Simulation summary

With DFT (r2SCAN), we obtain for PtMn in R-3m (remark: not the ground state; doubtful) an atomic volume of 13.1 Å^3/atom. Measurements on PtMn (P4/mmm) find a volume of 13.79 Å³/atom (diffraction).
With DFT (r2SCAN), we obtain for AgCu in P63/mmc an atomic volume of 16.5 Å^3/atom.